DFT results

According to PBE+U, Gd3CdAlS7 in P63 has a largest on-site spin moment of 6.860 μ_B. At the PBE level, α′-NaV2O5 shows a largest on-site spin moment of 0.606 μ_B. According to r²SCAN, PdBi2MnO6 in C2/c has a largest on-site spin moment of 4.200 μ_B. According to r2SCAN+rVV10, NiI2 in C2/m (-2.4% uniaxial strain along [100]) has a largest on-site spin moment of 1.436 μ_B. Measurements on unstrained NiI2 (C2/m) find an ordered moment of 1.6 μB (for Ni, 4.2 K). At the r²SCAN level, CoVO3F2 in Cmcm shows a largest on-site spin moment of 3.130 μ_B. According to r²SCAN, LiMn2HgF7 in Imma has a largest on-site spin moment of 4.580 μ_B. According to r²SCAN, Sr3Mn2O8 in R-3m (on the lattice of Ba3Mn2O8) has a largest on-site spin moment of 1.711 μ_B. At the r²SCAN level, Na2Fe3TaO8 in C2/m shows a largest on-site spin moment of 4.120 μ_B.